Within r2SCAN, GaTiO3F in P42/m is found to have a bulk modulus B of 171 GPa. monoclinic NaTcO3 in P21/m, no. 11 was studied in r2SCAN, where its volumetric mass density equals 5.18 g/cm3, its energy relative to competing phases equals 27 meV atom⁻¹, its E_coh equals 4.92 eV per atom and its DOS(EF) equals 0.14 per eV per atom. Within HSE06, monoclinic Mg5CdO6 in C2/m, no. 12 is found to have a calculated lowest direct bandgap of 5.01 eV. Measurements on RbF (Fm-3m) find a shear modulus of 12.7 GPa (single crystal, Voigt-Reuss-Hill average of single-crystal constants). Measurements on RbF (NaCl structure, Fm-3m) find a Young's modulus of 33.35 GPa (polycrystal, 298 K, Voigt-Reuss-Hill average of single-crystal constants, from single-crystal elastic constants). cubic RbF (rubidium fluoride) in Pm-3m, no. 221 was studied in r2SCAN+rVV10, where its shear modulus equals 21 GPa and its Young's modulus equals 53 GPa. Within r2SCAN, rhombohedral RbTaF6 (rubidium hexafluorotantalate) in R-3, no. 148 is found to have a volumetric mass density of 4.87 g/cm3 and an E_coh of 5.27 eV per atom. Within HSE06, Pb6La2HfSn2Te13 in P-1 is found to have a calculated lowest direct bandgap of 1.55 eV. Within r2SCAN, the (130) surface of Zn4In in Cmcm is found to have a γ_surf of 0.6 J/m2. Within r2SCAN+rVV10, the (210) surface of CuHgBeAlTe4 in P2221 is found to have an E_vac − E_VBM of 5.1 eV. Within RPBE, a (0 0 1)-oriented surface of tetragonal W2Si in P4/nmm, no. 129 (slab: large) is found to have a RPBE adsorption energy of H of -0.40 eV, a RPBE adsorption energy of Cl of -1.05 eV and a difference in energy of adsorption (H minus Cl) at the GGA-RPBE level of 0.65 eV. orthorhombic Ga2AlF7 in Cmcm, no. 63 was studied in r2SCAN+rVV10, where its magnetic moment equals 0.0 μB per atom. Within r2SCAN+rVV10, a (2 1 -1)-oriented surface of monoclinic Tl6Cd2Br3Cl7 in Pm, no. 6 is found to have a γ_surf of 0.3 J/m2. tetragonal TaW10Mo3As in P4mm, no. 99 was studied in r2SCAN, where its magnetic moment equals 0.0 μB per atom. orthorhombic FeCo2Si3 in P212121, no. 19 was studied in r2SCAN, where its volumetric mass density equals 6.64 g/cm3, its energy relative to competing phases equals 8 meV atom⁻¹, its E_coh equals 5.10 eV per atom and its DOS(EF) equals 0.21 per eV per atom. Within r2SCAN+rVV10, monoclinic La2YMgO5Cl in P21/c, no. 14 is found to have a volumetric mass density of 5.58 g/cm3, an energy relative to competing phases of 69 meV atom⁻¹ and an E_coh of 6.54 eV per atom. Within HSE06, rhombohedral Ca7La16BeSn8O48 in R3, no. 146 is found to have an average volume per atom of 14 Å3/atom. Within r2SCAN, trigonal Ti2MnOs3 in P-3m1, no. 164 is found to have an average volume per atom of 14 Å3/atom. A (0 1 0)-oriented surface of orthorhombic HfGe in Cmcm, no. 63 was studied in r2SCAN, where its ΔE_ads of undissociated H2 at the r²SCAN level equals -0.31 eV. Within r2SCAN, monoclinic Pd3Cu19Ag2Au12 in C2/m, no. 12 is found to have a formation energy of -0.1 eV per atom. Within r2SCAN, orthorhombic TiGeSi in Cmcm, no. 63 is found to have a volumetric mass density of 5.43 g/cm3, an energy relative to competing phases of 56 meV atom⁻¹, an E_coh of 4.89 eV per atom and a DOS(EF) of 0.23 per eV per atom. rhombohedral Ti3Mo2N6 in R-3m, no. 166 was studied in r2SCAN, where its magnetic moment equals 0.0 μB per atom. Sn2Ta2O7 in P41212 was studied in r2SCAN, where its formation energy equals -2.4 eV per atom. LiAlGeTe4 in I-4 was studied in r2SCAN, where its volumetric mass density equals 4.46 g/cm3, its energy relative to competing phases equals 18 meV atom⁻¹ and its E_coh equals 3.08 eV per atom. Within r2SCAN+rVV10, tetragonal La2Bi4O8Te in P4/mmm, no. 123 is found to have a formation energy of -2.0 eV per atom. A (0 2 1)-oriented surface of monoclinic Zr4W3Re5 in Pm, no. 6 was studied in r2SCAN, where its γ_surf equals 3.1 J/m2.